{"compound": "VRh3", "space_group": "Pm-3m", "system": "-0.75% uniaxial strain along [111]", "method": "HSE12", "calculated electronic band gap [eV]": 0.00}
{"compound": "Cd2Cs2SPo2", "space_group": "C2/m", "system": "under uniaxial strain of +2% in the [001] direction", "method": "DFT (PBEsol)", "V/N [Å3/atom]": 38.3}
{"compound": "Mn5Si", "space_group": "Cmmm", "system": "at 8 GPa", "method": "PET-OMat-S (machine-learned potential)", "remark": "without LO-TO splitting", "highest Γ-point phonon frequency [cm⁻¹]": 398}
{"compound": "In2Cu2Sb", "space_group": "P-3m1", "method": "HSE06 hybrid DFT", "remark": "without LO-TO splitting", "highest Γ-point phonon frequency [cm⁻¹]": 138}
{"compound": "Sn3AlTa2", "space_group": "Fmm2", "method": "r2SCAN-L", "E_f [eV/atom]": 0.11}
{"compound": "TeSe5", "space_group": "C2", "method": "DFT (PBEsol)", "average distance d_avg from Te to the 2 nearest atoms [Å]": 2.662, "average distance d_avg from Se to the 2 nearest atoms [Å]": 2.497}
{"compound": "BiInBa2O6", "space_group": "R-3", "method": "DFT (PBEsol)", "remark": "without LO-TO splitting", "highest Γ-point phonon frequency [cm⁻¹]": 642}
{"compound": "Bi2YLa", "space_group": "C2/m", "method": "WC", "V/N [Å3/atom]": 32.8}
{"compound": "PdCoTi4", "space_group": "Cmmm", "method": "LAK", "remark": "doubtful: it includes the strain energy of another functional's geometry", "E_f [eV/atom]": -0.19}
{"compound": "MoZrN", "space_group": "P4/nmm", "method": "DFT (PBEsol)", "room-temperature resistivity [uOhm cm]": 17.6}
{"compound": "In2HgSrGe", "space_group": "I4mm", "method": "r2SCAN meta-GGA", "lowest optical phonon frequency at Γ (imaginary shown as negative) [cm⁻¹]": 15.87}
{"compound": "Mo3NbTa2", "space_group": "R-3m", "method": "DFT-LDA", "density of electronic states g(E) within roughly 0.2 eV on either side of the Fermi level [states/eV per atom]": 0.760}
{"compound": "SnLiP", "space_group": "R-3m", "method": "SevenNet-0 (machine-learned potential)", "V/N [Å3/atom]": 21.1}
{"compound": "HgK2BrCl3", "space_group": "Cm", "method": "r2SCAN meta-GGA", "mass density [g/cm³]": 3.649, "average nearest-neighbor distance [Å]": 2.781, "length of lattice vector a [Å]": 14.00, "unit cell dimension b [Å]": 4.254, "cell parameter along the c axis [Å]": 8.225, "lattice parameter β (conventional cell) [°]": 120.2}
{"compound": "ZnBeSeTe", "space_group": "R3m", "method": "PBE0", "calculated lowest direct bandgap [eV]": 3.124}
{"compound": "BeInAlTe2Se2", "space_group": "C2", "method": "DFT (PBEsol)", "V/N [Å3/atom]": 26.8}
{"compound": "Ti2GeC", "space_group": "R3m", "method": "HSE06 hybrid DFT", "V/N [Å3/atom]": 13.2}
{"compound": "As3BN4", "space_group": "P-43m", "method": "HSE06 hybrid DFT", "calculated electronic band gap [eV]": 0.00}
{"compound": "IrBaBr6", "space_group": "R-3m", "method": "v2-sregTM", "density of electronic states g(E) within roughly 0.2 eV on either side of the Fermi level [states/eV per atom]": 0.840}
{"compound": "Mn2AlB2 MAB phase", "space_group": "Cmmm", "system": "-1% uniaxial strain along [100]", "method": "DFT (PBEsol)", "density of electronic states g(E) within roughly 0.2 eV on either side of the Fermi level [states/eV per atom]": 0.537, "spin polarisation in the vicinity of the Fermi level [%]": 21.88, "largest atomic spin magnetic moment [Bohr magnetons]": 0.369, "E(ε) − E(0) [meV/atom]": 1.068, "tension-positive uniaxial stress [GPa]": -3.724, "experiment": "unstrained Mn2AlB2 (Cmmm): ordered moment = 0.71 μB (for Mn, at 1.6 K, by neutron diffraction)"}
{"compound": "Mg5S4Se", "space_group": "I4/mmm", "method": "HSE06 hybrid DFT", "calculated electronic band gap [eV]": 3.50}
{"compound": "VWS3Te", "space_group": "P3m1", "method": "HSE03", "net spin moment [Bohr magnetons per atom]": 0.18}
{"compound": "Mn2NiSi", "space_group": "P4/mmm", "method": "DFT (PBEsol)", "bulk modulus [GPa]": 195}
{"compound": "In4Sr2BaO9", "space_group": "R32", "method": "DFT-LDA", "calculated lowest direct bandgap [eV]": 1.617}
{"compound": "CdCsCl3", "space_group": "P63/mmc", "system": "cell parameters taken from FrCdCl3", "method": "rev-vdW-DF2", "calculated electronic band gap [eV]": 3.61, "experiment": "CdCsCl3 (hexagonal perovskite, P63/mmc): optical gap = 5.13 eV (nanostructure, diffuse reflectance UV-vis)"}
{"compound": "WTi", "space_group": "P21/m", "method": "r2SCAN meta-GGA", "length of lattice vector a [Å]": 2.767, "unit cell dimension b [Å]": 4.487, "cell parameter along the c axis [Å]": 5.282, "mass density [g/cm³]": 11.95, "average nearest-neighbor distance [Å]": 2.713, "lattice parameter β (conventional cell) [°]": 100.8}
{"compound": "Pb5SnTe6", "space_group": "P-31m", "method": "HSE06 hybrid DFT", "polycrystalline shear wave velocity [km/s]": 1.680, "θ_D^el [K]": 170.6}
{"compound": "Tl2CuPSe2", "space_group": "I-4m2", "method": "DFT (PBEsol)", "E_f [eV/atom]": -0.06}
{"compound": "BeZn3Te4", "space_group": "P-4m2", "system": "+1.2% biaxial strain in the (100) plane", "method": "SevenNet-l3i5 (machine-learned potential)", "E(ε) − E(0) [meV/atom]": 2.217, "mean in-plane stress σ_∥ (positive = tensile) [GPa]": 1.050}
{"compound": "RhCuGa2", "space_group": "I-4m2", "method": "PET-OMat-S (machine-learned potential)", "remark": "without LO-TO splitting", "highest Γ-point phonon frequency [cm⁻¹]": 201}
{"compound": "BaCaAuSb", "space_group": "F-43m", "method": "DFT (PBEsol)", "lowest optical phonon frequency at Γ (imaginary shown as negative) [cm⁻¹]": 43.28, "refractive index difference n_e − n_o": 0.000}
{"compound": "HgCu2BrCl2I", "space_group": "P1", "system": "(001) biaxial strain, ε = +0.8%", "method": "DD-RSH-CAM", "calculated electronic band gap [eV]": 2.85}